{"formula": "CsSnF3", "sg": "R3m", "xc": "HSE06+D3", "average volume per atom [Å^3/atom]": 22.4, "measured": "CsSnF3 (P21/c): volume = 22.72 Å³/atom (296 K, diffraction)"}
{"formula": "BeGd₂O₄", "sg": "Pnma, #62", "xc": "DFT (r2SCAN)", "average volume per atom [Å^3/atom]": 13.3}
{"formula": "Ca6MgHg2", "sg": "Immm", "xc": "DFT (r2SCAN)", "average volume per atom [Å^3/atom]": 34.0}
{"formula": "TaLuSrRaO₆", "sg": "R3, #146", "xc": "DFT (r2SCAN)", "average volume per atom [Å^3/atom]": 14.6}
{"formula": "Ga₄Au₄K", "sg": "I422, #97", "xc": "DFT (r2SCAN)", "average volume per atom [Å^3/atom]": 21.3}
{"formula": "Co₂ErB₂", "sg": "Fddd, #70", "xc": "DFT-PBE", "average volume per atom [Å^3/atom]": 11.9}
{"formula": "Ni₃Li₂GeO₆", "sg": "P2/m, #10", "xc": "r2SCAN+U", "average volume per atom [Å^3/atom]": 9.0}
{"formula": "BeLiBN₂", "sg": "Cmme, #67", "xc": "r2SCAN+rVV10", "average volume per atom [Å^3/atom]": 9.8}
{"formula": "FeBiO₃", "sg": "Cc, #9", "xc": "r2SCAN+U", "average volume per atom [Å^3/atom]": 13.6, "measured": "FeBiO3 (R3c): volume = 12.46 Å³/atom (298 K, diffraction)"}
{"formula": "Ru₃NdSi₂", "sg": "P6/mmm, #191", "case": "spin polarization neglected", "xc": "DFT-PBE", "average volume per atom [Å^3/atom]": 16.6}
{"formula": "Ni₂K₅O₆", "sg": "C2/m, #12", "xc": "DFT (r2SCAN)", "average volume per atom [Å^3/atom]": 16.8}
{"formula": "BeSiN₂", "sg": "P4̄m2, #115", "xc": "hybrid DFT (HSE06)", "average volume per atom [Å^3/atom]": 8.2, "measured": "BeSiN2 (Pna21): volume = 8.36 Å³/atom (diffraction)"}
{"formula": "Bi₂Sr₂O₅", "sg": "Pnma, #62", "xc": "DFT (r2SCAN)", "average volume per atom [Å^3/atom]": 19.0}
{"formula": "Os₄Lu₃Ge₂", "sg": "P6̄2m, #189", "xc": "DFT (r2SCAN)", "average volume per atom [Å^3/atom]": 17.8}
{"formula": "Ni5Ga3", "sg": "Cmmm", "xc": "DFT-PBE", "average volume per atom [Å^3/atom]": 12.0, "measured": "volume = 11.92 Å³/atom (diffraction)"}
{"formula": "MgOs3B4", "sg": "Cmcm", "xc": "DFT-PBE", "average volume per atom [Å^3/atom]": 10.6, "measured": "volume = 10.53 Å³/atom (diffraction)"}